revPBE0 run on YLuO3 [Cm], N substituting for O (site 7 of 9), 1 in 18 (remark: doubtful) finished: calculated widest DOS gap near the Fermi level E_F = 3.102 eV
HISS run on In7AlAs5Sb3 [Pm] finished: calculated widest DOS gap near the Fermi level E_F = 0.661 eV, calculated gap between the highest occupied and lowest unoccupied levels = 0.661 eV
hybrid DFT (HSE06) run on chalcopyrite ZnSiAs2 finished: calculated widest DOS gap near the Fermi level E_F = 1.806 eV, calculated gap between the highest occupied and lowest unoccupied levels = 1.806 eV [experiment: band gap 1.7 eV]
MS-B86bl run on Cd5Zn2Se3Te4 [R3m], Sb replacing Se (SbSe) (site 2 of 3), 1 of 9 replaced finished: calculated widest DOS gap near the Fermi level E_F = 0.549 eV, calculated gap between the highest occupied and lowest unoccupied levels = 0.000 eV
MS-PBEl run on Cd4HgS3Te2 [Cm], neutral Cd-site vacancy (VCd) (next to 3 S and 1 Te), 30-atom host supercell (remark: doubtful: the moment doesn't fit the electron count, so bands are partly filled on this k-mesh) finished: calculated widest DOS gap near the Fermi level E_F = 0.485 eV, calculated gap between the highest occupied and lowest unoccupied levels = 0.000 eV
DFT (PBEsol) run on K3B6O10Cl [R3m], neutral B-site vacancy (VB) (3-fold site), 60-atom host supercell finished: calculated widest DOS gap near the Fermi level E_F = 3.756 eV, calculated gap between the highest occupied and lowest unoccupied levels = 0.028 eV
hybrid DFT (HSE06) run on Ca3ZnO4 [Cmmm], neutral Zn vacancy, 32-atom cell finished: calculated widest DOS gap near the Fermi level E_F = 3.613 eV, total spin moment per cell = 2 μ_B, highest spin moment of any atom = 0.395 μ_B
hybrid DFT (HSE06) run on HgZn5Se6 [P1], neutral Se-site vacancy (VSe) (site 3 of 6), 24-atom host supercell finished: calculated widest DOS gap near the Fermi level E_F = 1.744 eV, calculated gap between the highest occupied and lowest unoccupied levels = 1.744 eV
DFT (PBEsol) run on GaAl6P4As3 [Imm2], C replacing P (CP) (site 2 of 2), 1 of 8 replaced finished: calculated widest DOS gap near the Fermi level E_F = 0.893 eV, calculated gap between the highest occupied and lowest unoccupied levels = 0.000 eV
hybrid DFT (HSE06) run on SrTiP2O8 [C2/c] finished: calculated widest DOS gap near the Fermi level E_F = 4.608 eV, calculated gap between the highest occupied and lowest unoccupied levels = 4.608 eV [experiment: SrTiP2O8 (phase not stated): optical gap 3.6 eV (UV absorption edge, UV-Vis absorption)]
DFT (r2SCAN) run on In2AlN3 [P3m1], O replacing N (ON) (site 2 of 6), 1 of 18 replaced finished: calculated widest DOS gap near the Fermi level E_F = 0.357 eV, calculated gap between the highest occupied and lowest unoccupied levels = 0.000 eV
rSCAN run on AgCu2PSe4 [I-42m] finished: calculated widest DOS gap near the Fermi level E_F = 0.532 eV, calculated gap between the highest occupied and lowest unoccupied levels = 0.532 eV
HISS run on NaO3Cl [P213], Li substituting for Na, 1 in 8 finished: calculated widest DOS gap near the Fermi level E_F = 8.398 eV, calculated gap between the highest occupied and lowest unoccupied levels = 8.398 eV
GW (G0W0 from r2SCAN) run on Pb4SnS5 [C2/m], neutral S-site vacancy (VS) (site 3 of 3), 30-atom host supercell (remark: doubtful) finished: calculated widest DOS gap near the Fermi level E_F = 0.399 eV, calculated gap between the highest occupied and lowest unoccupied levels = 0.399 eV [experiment: undoped Pb0.8Sn0.2S (alloy, Pnma): band gap 1.22 eV (295 K, diffuse reflectance)]
DFT (r2SCAN) run on SnGe6Si [I-4] finished: calculated widest DOS gap near the Fermi level E_F = 0.362 eV, calculated gap between the highest occupied and lowest unoccupied levels = 0.362 eV
hybrid DFT (HSE06) run on Zn6SeTe5 [Cm] finished: calculated widest DOS gap near the Fermi level E_F = 1.893 eV, calculated gap between the highest occupied and lowest unoccupied levels = 1.893 eV
r2SCAN0 run on MgSn3Zn2O6 [Pmm2] finished: calculated widest DOS gap near the Fermi level E_F = 2.092 eV, calculated gap between the highest occupied and lowest unoccupied levels = 2.092 eV
B3LYP run on Cd5Hg3S4Se4 [R3m], neutral Se self-interstitial (Se(i)), 48-atom host supercell finished: calculated widest DOS gap near the Fermi level E_F = 1.280 eV, calculated gap between the highest occupied and lowest unoccupied levels = 1.280 eV
hybrid DFT (HSE06) run on 6H-ZnS, Pt replacing Zn (PtZn) (site 1 of 3), with 4.17% platinum finished: calculated widest DOS gap near the Fermi level E_F = 1.347 eV, calculated gap between the highest occupied and lowest unoccupied levels = 0.000 eV, highest spin moment of any atom = 0.951 μ_B [experiment: undoped ZnS (6H, P63mc): band gap 3.84 eV]
HISS run on CdHgSSe [Pmn2_1], neutral S-site vacancy (VS), 32-atom host supercell finished: calculated widest DOS gap near the Fermi level E_F = 1.898 eV, calculated gap between the highest occupied and lowest unoccupied levels = 1.898 eV
hybrid DFT (HSE06) run on reidite (ZrSiO4) [I4_1/a], H replacing O (HO), 1 of 16 replaced finished: calculated widest DOS gap near the Fermi level E_F = 4.056 eV, calculated gap between the highest occupied and lowest unoccupied levels = 1.293 eV, total spin moment per cell = 1 μ_B, highest spin moment of any atom = 0.292 μ_B [experiment: undoped ZrSiO4 (amorphous): band gap 6.0 eV]
DD-RSH-CAM run on In3Ga3S2Se4 [P3m1], Cl replacing Se (ClSe) (site 1 of 4), 1 of 12 replaced (remark: doubtful) finished: calculated widest DOS gap near the Fermi level E_F = 1.095 eV, total spin moment per cell = 0.500 μ_B, highest spin moment of any atom = 0.017 μ_B
hybrid DFT (HSE06) run on monoclinic Ba2TiO4, Hf replacing Ti (HfTi), 1 of 4 replaced finished: calculated widest DOS gap near the Fermi level E_F = 5.604 eV, calculated gap between the highest occupied and lowest unoccupied levels = 5.604 eV
hybrid DFT (HSE06) run on Ga3AlAs2Sb2 [Cmm2], Be replacing Al (BeAl), 1 of 4 replaced finished: calculated widest DOS gap near the Fermi level E_F = 0.721 eV, calculated gap between the highest occupied and lowest unoccupied levels = 0.000 eV